Computed values

At the r²SCAN level, trigonal CaTaNbO₆ [P3̄1c] shows a B/G of 2.12, a v_l of 5.71 km s⁻¹, a v_t of 3.07 km s⁻¹, an average sound velocity of 3.43 km s⁻¹, a T_Debye of 431 K and a κ_L,min of 1.2 W/mK.
At the r²SCAN level, monoclinic Na₂CdGe₂S₆ [Cc] shows a B/G of 2.01, a v_l of 3.74 km s⁻¹, a v_t of 2.05 km s⁻¹, an average sound velocity of 2.28 km s⁻¹, a T_Debye of 234 K and a κ_L,min of 0.52 W/mK.
According to r2SCAN+rVV10, Pd3TiSe4 [P-43m] (remark: metallic, and in good metals electrons carry most of the heat) has a B/G of 4.23, a v_l of 2.71 km s⁻¹, a v_t of 1.15 km s⁻¹, an average sound velocity of 1.30 km s⁻¹, a T_Debye of 134 K and a κ_L,min of 0.34 W/mK.
According to r²SCAN, monoclinic CaYSc₂S₄ [P2/m] (remark: metallic, and in good metals electrons carry most of the heat) has a B/G of 1.61, a v_l of 6.77 km s⁻¹, a v_t of 3.95 km s⁻¹, an average sound velocity of 4.38 km s⁻¹, a T_Debye of 483 K and a κ_L,min of 1.1 W/mK.
According to r²SCAN, orthorhombic Sr₄(CN₂)N₂ [Pnma] has a B/G of 2.45, a v_l of 4.37 km s⁻¹, a v_t of 2.25 km s⁻¹, an average sound velocity of 2.52 km s⁻¹, a T_Debye of 282 K and a κ_L,min of 0.70 W/mK.
According to r²SCAN, β-Ti₂Se (remark: metallic, and in good metals electrons carry most of the heat) has a B/G of 1.81, a v_l of 6.31 km s⁻¹, a v_t of 3.56 km s⁻¹, an average sound velocity of 3.96 km s⁻¹, a T_Debye of 465 K and a κ_L,min of 1.2 W/mK.
According to r²SCAN, orthorhombic Zr₃PdPt₂ZnAl₂ [Amm2] (remark: metallic, and in good metals electrons carry most of the heat) has a B/G of 3.30, a v_l of 4.86 km s⁻¹, a v_t of 2.26 km s⁻¹, an average sound velocity of 2.54 km s⁻¹, a T_Debye of 291 K and a κ_L,min of 0.77 W/mK.
At the r²SCAN level, tetragonal Rh₃PtZn₄ [P4/mmm] (remark: metallic, and in good metals electrons carry most of the heat) shows a B/G of 2.43, a v_l of 5.10 km s⁻¹, a v_t of 2.63 km s⁻¹, an average sound velocity of 2.94 km s⁻¹, a T_Debye of 368 K and a κ_L,min of 1.0 W/mK.
At the r²SCAN level, monoclinic Pd₇In₃ [C2/m] (remark: metallic, and in good metals electrons carry most of the heat) shows a B/G of 3.11, a v_l of 4.43 km s⁻¹, a v_t of 2.10 km s⁻¹, an average sound velocity of 2.36 km s⁻¹, a T_Debye of 278 K and a κ_L,min of 0.75 W/mK.
At the r²SCAN level, K3NaMo2O8 [P-3m1] shows a B/G of 1.94, a v_l of 4.07 km s⁻¹, a v_t of 2.25 km s⁻¹, an average sound velocity of 2.51 km s⁻¹, a T_Debye of 291 K and a κ_L,min of 0.72 W/mK.
At the r²SCAN level, V6GaSi [Pm-3] (remark: metallic, and in good metals electrons carry most of the heat) shows a B/G of 2.52, a v_l of 6.81 km s⁻¹, a v_t of 3.47 km s⁻¹, an average sound velocity of 3.88 km s⁻¹, a T_Debye of 490 K and a κ_L,min of 1.4 W/mK.
At the r²SCAN level, tetragonal BaZn₂Ga₆ [P4/mmm] (remark: metallic, and in good metals electrons carry most of the heat) shows a B/G of 2.40, a v_l of 3.71 km s⁻¹, a v_t of 1.92 km s⁻¹, an average sound velocity of 2.15 km s⁻¹, a T_Debye of 235 K and a κ_L,min of 0.57 W/mK.
At the r²SCAN level, monoclinic Sr₈Cr₃N₈ [C2/m] shows a B/G of 1.79, a v_l of 4.99 km s⁻¹, a v_t of 2.82 km s⁻¹, an average sound velocity of 3.14 km s⁻¹, a T_Debye of 348 K and a κ_L,min of 0.82 W/mK.
According to r²SCAN, monoclinic Ag₂Al₂SeS₃ [C2] has a B/G of 3.43, a v_l of 4.69 km s⁻¹, a v_t of 2.15 km s⁻¹, an average sound velocity of 2.42 km s⁻¹, a T_Debye of 258 K and a κ_L,min of 0.64 W/mK.
At the r²SCAN level, orthorhombic Zn₂PtO₄ [Imma] shows a B/G of 3.00, a v_l of 5.45 km s⁻¹, a v_t of 2.62 km s⁻¹, an average sound velocity of 2.95 km s⁻¹, a T_Debye of 392 K and a κ_L,min of 1.2 W/mK.
Measurements on CoGe (P213) find a Debye temperature of 403 K (calorimetric, T^3 term of the low-temperature heat capacity). At the r²SCAN level, hexagonal cobalt monogermanide [P6₃/mmc] (remark: metallic, and in good metals electrons carry most of the heat) shows a B/G of 2.64, a v_l of 5.63 km s⁻¹, a v_t of 2.82 km s⁻¹, an average sound velocity of 3.17 km s⁻¹, a T_Debye of 397 K and a κ_L,min of 1.1 W/mK.